Sr2MoWO8 (I-4), on the lattice of Ba2MoWO8 by DFT-PBE -> mean distance to the nearest neighbour 1.962 Å, mean distance from the Sr site to its 8 nearest neighbours 2.785 Å
InAl4N5 (R-3m, No. 166), -1.5% equibiaxial strain in (0001) by DFT-PBEsol (remark: without LO-TO splitting) -> top optical phonon 811 cm-1
Sn3Ge3Si6N16 (P1, No. 1) by SCAN -> mean electron mass 0.34 m_e
PbBr2 (P3m1, No. 156) by HSE03 -> calculated band gap 3.16 eV; vs lab value: PbBr2 (Pnma): band gap = 4.1 eV (8 K, two-photon excitation spectroscopy)